Calculated properties

crystal & space group & theory & V/N [A^3/atom] & experiment \\
\hline
C10H10O4S2 & P-1 & HSE06+D3 & 10.0 & volume = 10.29 Å³/atom (296 K, diffraction) \\
Sr2Se3 & P-1 & r2SCAN & 30.2 & - \\